DFT results

- ordered Ge₁.₅Si₁.₅N₄ [No. 6], uniaxial strain ∥ [100]: +1%: HSE06@PBE calculated lowest direct band-gap energy E_dir 4.618 eV
- Sb₂SeTe₂ [No. 160]: HSE06@PBE calculated lowest direct band-gap energy E_dir 0.248 eV [measured: Sb2SeTe2 (R-3m): band gap 0.34 eV (296 K, optical transmission)]
- GaAl2N3 [P-3m1], +2.4% biaxial strain in the (10-10) plane: HSE06@PBE calculated lowest direct band-gap energy E_dir 4.945 eV [measured: GaAl2N3 (alloy, P63mc): band gap 4.87 eV (film, optical transmittance and reflectance)]
- GeBi₃SbS₇ [No. 156], -3% (0001) biaxial strain: DFT-r2SCAN calculated lowest direct band-gap energy E_dir 0.829 eV